First-principles data

1. Ba$_2$O$_5$Sc$_2$ (space group No. 12): MACE-MPA-0 (machine-learned potential) bulk modulus B$_0$ 75 GPa
2. AgAu$_3$Bi$_4$O$_8$ (space group No. 166): PBEsol calculated band gap 0.49 eV
3. HgMgPd$_2$Sr (space group No. 119): PET-MAD-S 1.6 (machine-learned potential) (remark: without LO-TO splitting) ω$_{max}$(Γ) 225 cm^-1
4. B$_6$CrMn$_2$ (space group No. 191): RPA@PBEsol (remark: doubtful: it includes the strain energy of another functional's geometry) E$_{form}$ -0.25 eV/atom
5. S$_4$SnZr (space group No. 44): optPBE-vdW volume per atom 24.6 Å³ per atom
6. ordered LaCuAs$_{0.75}$P$_{0.25}$ (space group No. 44), under 6 GPa: r2SCAN calculated band gap 0.00 eV
7. Al$_2$Co$_3$Nb (space group No. 123): PBEsol (remark: doubtful) absorption index k at 589 nm 3.494
8. β-iron monoboride (space group No. 62): r2SCAN net magnetization 1.03 μB/atom [experiment: saturation moment per atom 0.55 μB (beta-FeB type, 4 K, magnetometry)]
9. CdCl$_6$K$_2$Sn (space group No. 146), at the lattice parameters of K$_2$CdSnBr$_6$: GW (G0W0 from r²SCAN) calculated lowest direct bandgap 4.714 eV
10. Al$_5$Ni (space group No. 164): r2SCAN bulk modulus B$_0$ 107 GPa
11. Mg$_4$O$_7$Zn$_3$ (space group No. 166), -2% (0001) biaxial strain: LDA CBM effective mass 0.32 m_0
12. Ti2AlC MAX phase (space group P63/mmc), -1% uniaxial strain along [1-100]: HSE06 calculated band gap 0.00 eV [experiment: unstrained Ti2AlC (MAX phase, P63/mmc): band gap 0 eV (a metal, no gap)]